Calculated properties

When Tl5MnF9 (space group Pmc21) is calculated with r2SCAN, the net spin moment is 0.20 μB/atom.

We ran PBEsol on silver iron oxide (space group R-3m) and found that its net spin moment is 0.26 μB/atom.

We ran WC on GdPt4In (space group F-43m) and found that its net spin moment is 1.16 μB/atom.

We ran r2SCAN on Na3Cr2CoO6 (space group C2/m) and found that its net spin moment is 0.00 μB/atom.

When Mg7V (space group I4/mmm) (+2.4% biaxial strain in the (110) plane) is calculated with LAK, the net spin moment is 0.00 μB/atom.

When ordered MnSe0.5Te0.5 (space group R3m) (spins alternating (0001) planes) is calculated with PBE, the net spin moment is 0.00 μB/atom.

We ran AM05 on gamma-cobalt(II) orthosilicate and found that its net spin moment is 0.86 μB/atom.

We ran PBE+U on CsCaMnF6 (space group Imma) and found that its net spin moment is 0.00 μB/atom.

We ran LDA on EuGe2 (space group P6/mmm) (+2% biaxial strain in the (0001) plane) and found that its net spin moment is 2.28 μB/atom.

When MnFeCo3Ni3 (space group P-4m2) (+3.6% biaxial strain in the (001) plane) is calculated with LDA, the net spin moment is 1.37 μB/atom.

When FeCoNi2 (space group R-3m) is calculated with AM05, the net spin moment is 1.34 μB/atom.

We ran PBEsol on ordered Mn2In0.5Al0.5B2 (space group Cmmm) (+2.25% shear strain between [001] and [100]) and found that its net spin moment is 0.10 μB/atom.

When Fe7CoPdNi5 (space group P4mm) (-0.5% biaxial strain in the (001) plane) is calculated with vdW-DF-C09, the net spin moment is 1.63 μB/atom.

We ran PBE on Ba2TiRuO6 (space group P4/mmm) (+1.5% biaxial strain in the (100) plane) (remark: doubtful) and found that its net spin moment is 0.06 μB/atom.

We ran PBEsol on Fe2Co3Pt3 (space group P-4m2) and found that its net spin moment is 1.51 μB/atom.

When La2FeAlO6 (space group I4/m) (-1.5% biaxial strain in the (110) plane) is calculated with PBE (remark: doubtful: the cells may be in different spin or electronic states, so their differences needn't come from the stated change), the net spin moment is 0.10 μB/atom.

When RbMnAsO4 (space group Pnma) is calculated with r2SCAN, the net spin moment is 0.00 μB/atom.

We ran PBE on Cu2HfVO4 (space group P4/mmm) and found that its net spin moment is 0.30 μB/atom.

We ran r2SCAN on MnFe3 (space group P4/mmm) (+3% biaxial strain in the (100) plane) and found that its net spin moment is 1.90 μB/atom.

When ordered CoGe0.4Si0.6 (space group C2/m) is calculated with WC, the net spin moment is 0.18 μB/atom.

We ran PBE on Pd3AgCoIn (space group P3m1) and found that its net spin moment is 0.36 μB/atom.

We ran LAK on cubic perovskite strontium cobaltate (+1% biaxial strain in the (001) plane) and found that its net spin moment is 0.64 μB/atom. When unstrained SrCoO3 (cubic perovskite, Pm-3m) is measured, the saturation moment per atom is 0.5 μB.

When LiVOF2 (space group C2/c) is calculated with PBE+U, the net spin moment is 0.00 μB/atom.

When V2Mo2Se3Te5 (space group P3m1) is calculated with rev-vdW-DF2, the net spin moment is 0.14 μB/atom.

We ran PBE+D3(BJ) on VSnSe4 (space group P2/m) and found that its net spin moment is 0.13 μB/atom.

We ran PBEsol on RuPb2TaO6 (space group Fm-3m) and found that its net spin moment is 0.10 μB/atom.

We ran LDA on PbMnS3 (space group P63mc) and found that its net spin moment is 0.58 μB/atom.

We ran rev-vdW-DF2 on H2MnO2 (space group C2/m) (+1% uniaxial strain along [100]) and found that its net spin moment is 0.00 μB/atom.

When Co3Ni3PdZn (space group P4mm) (-1% biaxial strain in the (110) plane) is calculated with PBEsol, the net spin moment is 0.87 μB/atom.

When SrFeCO2 (space group P4/mmm) (-4.5% uniaxial strain along [001], other dimensions held) is calculated with PBEsol, the net spin moment is 0.32 μB/atom.

We ran PBE on Ca2Ni7ZnP3 (space group I-4m2) and found that its net spin moment is 0.00 μB/atom.

When Co (space group Im-3m) is calculated with PBE, the net spin moment is 1.76 μB/atom. As measured, it has a saturation moment per atom of 1.41 μB (bcc).